First-principles data

r2SCAN+rVV10 predicts that tetragonal Nb₂Mo₂Mn₈InAlSn₂ (P4/mmm) has a ρ of 7.87 g/cm³, an energy relative to competing phases of 58 meV per atom, an energy of cohesion of 4.24 eV/atom and a density of states at the Fermi energy of 0.44 per eV per atom.
r2SCAN+rVV10 gives KYMo3O8 (R-3m) a net magnetic moment μ of 0.00 μB per atom.
In the lab, RbVP2O7 (P21/c) shows a volume of 13.61 Å³/atom (diffraction). r2SCAN+U predicts that monoclinic RbVP₂O₇ (P2₁/c) has an atomic volume of 13.7 Å3/atom.
r2SCAN+U gives triclinic nickel gallium oxide NiGaO₃ (P1̄) a site magnetic moment (max.) of 1.68 μ_B, a net magnetization of 0.00 T and an energy change from FM to the most stable non-FM ordering of -2 meV per magnetic atom.
DFT-r2SCAN predicts that rhombohedral hafnium carbide Hf₅C₂ (R3̄m) has a formation energy per atom of -0.63 eV/atom.
r2SCAN+rVV10 predicts that monoclinic zinc chromium sulfide Zn₂CrS₄ (Cm) has a calculated energy gap of 0.00 eV.
r2SCAN+U gives monoclinic scandium gallium titanium oxide Sc₂GaTiO₅ (P2/c) a ρ of 4.12 g/cm³, an energy relative to competing phases of 73 meV per atom and a density of states at the Fermi energy of 0.05 per eV per atom.
r2SCAN+rVV10 predicts that monoclinic platinum chromium oxide Pt₂CrO₇ (P2₁/c) has a ρ of 8.71 g/cm³, an energy relative to competing phases of 57 meV per atom, an energy of cohesion of 4.62 eV/atom and a density of states at the Fermi energy of 0.30 per eV per atom.
r2SCAN+rVV10 predicts that trigonal TiO(NO₃)₂ (P3̄) has an atomic volume of 10.3 Å3/atom.
r2SCAN+rVV10 gives monoclinic PtIn₂GeS₅ (C2/m) a formation energy per atom of -0.57 eV/atom.
r2SCAN+DMFT at 600 K with a fixed double counting, paramagnetic predicts that tetragonal intermetallic Mn₃Be (I4/mmm) (double counting: fixed, bands: r2scan, kelvin: 600) has a band gap of the paramagnetic state from DMFT of 0.0 eV, a DMFT persistent local moment of 1.79 μ_B and a largest DMFT instantaneous on-site magnetic moment (z component) of 2.61 μ_B.
DFT-r2SCAN gives a (411) slab of c-Zr₃N₄ (I4̄3d) (remark: may be polar) a surface energy of 2.24 J/m2.